Computed values

BaPtSi₃ (barium platinum silicide) in I4mm (under biaxial strain of -4.5% in the (001) plane) was studied in AM05, where its calculated band-gap energy equals 0.00 eV. In experiments on unstrained BaPtSi3 (I4mm), the band gap is 0 eV (a metal, no gap).
ordered CsSrAs₀.₅Sb₀.₅ in P4mm was studied in GGA-PBEsol, where its lattice parameter a equals 5.518 angstrom, its c-axis length equals 8.498 angstrom, its density equals 4.092 g/cc and its average nearest-neighbor distance ⟨dNN⟩ equals 3.343 angstrom.